RbGaCl4 (Pnma): theory against experiment

### Volume
| source | value | notes |
|---|---|---|
| r2SCAN+rVV10 | 29.47 Å³/atom | calculated |
| expt. | 30.68 Å³/atom | 293 K, diffraction |